Simulation summary

compound, space group, system, method, remark, result, lab value
rock-salt UO, -, -, optB88-vdW, -, volume 14.5 Å³ per atom, volume 14.89 Å³/atom (diffraction)
Pd3P2S8, P-3m1, -, HSEsol, -, volume 23.6 Å³ per atom, volume 22.54 Å³/atom (diffraction)
zinc-blende AlN, -, -, PBE0, without LO-TO splitting, highest zone-center phonon 664 cm⁻¹, "AlN (F-43m): highest zone-centre phonon 646 cm⁻¹ (film, infrared spectroscopic ellipsometry)"
kagome Sn2Fe3, -, -, HSE06+D3, -, spin moment of Fe 2.97 μB, "ordered moment 2.02 μB (rhombohedral, for Fe, 4.2 K)"
Zn2P2S6, C2/m, on the r2SCAN+rVV10 structure, G0W0@r2SCAN, -, calculated least direct gap 3.95 eV, -
BaMnF4, Cmc21, -, HSE06+D3, in its own antiferromagnetic order, magnetic moment 0.00 μB per atom, -
tetragonal Na3PS4, P-421c, -, r2SCAN+D3, without LO-TO splitting, highest zone-center phonon 565 cm⁻¹, "highest zone-centre phonon 570 cm⁻¹ (powder, 100 K, Raman)"
delafossite InAgO2, -, -, vdW-DF-cx, -, formation energy -1.10 eV per atom, -
InBiBa2Se5, Cmc21, -, DFT (PBE), -, formation energy -1.23 eV per atom, -
KB6, Pm-3m, -, rVV10, -, lattice constant a 4.213 Å, "a = 4.232 Å (CaB6 type, 300 K, X-ray diffraction)"
AlFe3, Fm-3m, -, optB88-vdW, -, lattice constant a 5.723 Å, a = 5.792 Å (BiF3 type (D03))
K4Si23 clathrate, -, -, revPBE+D3, -, lattice constant a 10.185 Å, a = 10.3 Å (diffraction)
A15 GaV3, -, -, PBE+D3, -, magnetic moment 0.12 μB per atom, -
Ca3Ga3TaSi2O14, P321, -, DFT-LDA, "of the electrons alone, at long wavelengths", refractive index 1.89; birefringence 0.0843, -
yellow InCl, -, on the r2SCAN+rVV10 structure, mTASK, -, calculated least direct gap 3.05 eV, -
wolframite-type MoMnO4, P2/c, -, revPBE, -, spin moment of Mn 3.90 μB, -
CdCl2-type NiI2, R-3m, -, PBE+D3, -, lattice constant a 3.903 Å; lattice constant c 18.812 Å, "a = 3.895, c = 19.63 Å (CdCl2 type, X-ray diffraction)"
rutile RuO2, -, -, SCAN, -, calculated band gap 0.00 eV, "band gap 0 eV (rutile, metallic, no gap)"
cubic TiSrO3, Pm-3m, -, PBE+D3, -, formation energy -3.23 eV per atom, "formation enthalpy -1670.7 kJ/mol (cubic, 298 K)"
W2YbLiO8, P2/c, -, r2SCAN+D3, -, volume 11.8 Å³ per atom, volume 11.82 Å³/atom (diffraction)
α-Cd3As2, I41/acd, -, revPBE, -, formation energy -0.10 eV per atom, "formation enthalpy -41.84 kJ/mol (tetragonal, 298 K)"
K2CdC4N4, Fd-3m, -, revPBE, -, elastic constant C33 17.2 GPa; elastic constant C44 3.3 GPa; elastic constant C66 3.3 GPa, -
Ag2KPS4, I-42m, -, r2SCANh, -, volume 22.7 Å³ per atom, volume 22.56 Å³/atom (diffraction)
3R-InCuO2, -, -, PBE+D3, -, highest phonon at Γ with LO-TO splitting 686 cm⁻¹, -